DFT results

rev-vdW-DF2 run on Sn₃PtS₈ (P2/m, No. 10) finished: computed band gap = 1.2 eV
hybrid DFT (HSE06) run on MgCu2SiS2Se2 (Fmm2) finished: bulk modulus = 69 GPa
DFT (r2SCAN) run on La₆Sn₂Te₃S (P1̄, No. 2), neutral antisite tin on the tellurium sublattice (Sn_{Te}) (site 1 of 2), 36-atom cell finished: density of states within about 0.4 eV of the Fermi level = 0.339 states/eV per atom
HSE06+D3 run on HfZr₃S₈ (R3̄m, No. 166), free-standing 2D crystal, 1 layer finished: computed band gap = 2.0 eV
DFT (PBEsol) run on TaV₂Ru (1 1 0) surface (F4̄3m, No. 216), 8.6 Å film finished: density of states within about 0.2 eV of the Fermi level = 1.089 states/eV per atom
PET-MAD-S 1.6 (machine-learned potential) run on Ba6Pt2Au (P-31m) finished: bulk modulus = 19 GPa
DFT (PBEsol) run on ScZrGe4 (Amm2), (010) surface, 5.7 Å film finished: density of states within about 0.2 eV of the Fermi level = 0.795 states/eV per atom
rVV10 run on CaAuSb (112̄0) surface (P6₃mc, No. 186), 7.0 Å film finished: ionization potential = 4.2 eV
DFT (r2SCAN) run on IrRh (P4/mmm, No. 123) finished: density of states within about 0.4 eV of the Fermi level = 1.134 states/eV per atom
DFT-LDA run on Rb₂TeSe₂ (1 1 0) surface (Cmc2₁, No. 36), 6.3 Å film (remark: doubtful: it includes the strain energy of another functional's geometry) finished: surface energy = 0.3 J/m²
rev-vdW-DF2 run on Co₂ZnSi, slab model of the (110) surface, about 11 Å thick (on the ordered crystal's own axes) finished: density of states within about 0.2 eV of the Fermi level = 0.734 states/eV per atom
DFT (PBEsol) run on Zr₃Ti₃Ge₂Si (101̄0) surface (P6̄2m, No. 189), 12.1 Å film finished: work function = 3.6 eV
OFR2 run on Ca₂Pt₆Si₃ (P31m, No. 157), neutral antisite silicon on the platinum sublattice (Si_{Pt}) (10-fold site), 33-atom cell, from the pure elements (remark: doubtful: it includes the strain energy of another functional's geometry) finished: formation energy = 0.6 eV
MS0 run on Sn2Ge3C (Imm2) finished: computed band gap = 0.0 eV
HSE12s run on CsK₂Au₂ (1 0 0) surface (Cmc2₁, No. 36), 5.1 Å film finished: density of states within about 0.2 eV of the Fermi level = 0.610 states/eV per atom
DFT (PBEsol) run on Mg3Cu2Zn2P4 (P-3m1), Au substituting for Zn, 1 in 8 finished: density of states within about 0.4 eV of the Fermi level = 0.099 states/eV per atom
DFT (PBEsol) run on Sr₄ZnIn (P4/mmm, No. 123) (remark: without LO-TO splitting) finished: highest zone-center phonon frequency = 112 cm⁻¹
r2SCAN+D3(BJ) run on LaZnF₅ (C2/c, No. 15), neutral copper interstitial (Cuᵢ), 28-atom cell, from the pure elements finished: formation energy = 3.2 eV
GFN1-xTB (tight binding) run on In₃Al₂GaP₆ (Cm, No. 8) finished: longitudinal speed of sound in a polycrystal = 5.433 km/s, transverse speed of sound in a polycrystal = 2.856 km/s, elastic Debye temperature = 330.7 K
DFT (PBEsol) run on CsP2H3O6 (P-1), S substituting for P (site 2 of 2), 1 in 4 finished: lattice constant a = 7.588 Å, lattice constant b = 7.820 Å, lattice constant c = 7.795 Å, mean distance from the doped site to its 3 nearest neighbours = 1.488 Å, change in volume per atom = 1.221 %
DFT (r2SCAN) run on TiCrAlC (P-6m2) finished: lattice constant a = 2.931 Å, lattice constant c = 13.18 Å
rev-vdW-DF2 run on gamma-InSe (R3m, No. 160), free-standing 2D crystal, 1 layer finished: electron affinity = 4.7 eV [lab value: InSe (layered, R3m): electron affinity 4.45 eV (few layers)]
optPBE-vdW run on Co5InAl4 (P4/mmm), (101) surface, 11.1 Å film finished: net magnetic moment = 0.2 μB per atom
hybrid DFT (HSE06) run on HfZrCN (P3m1, No. 156), phosphorus atom occupying a carbon lattice site (P_{C}) (site 1 of 3), 8.33% P finished: density of states within about 0.4 eV of the Fermi level = 0.215 states/eV per atom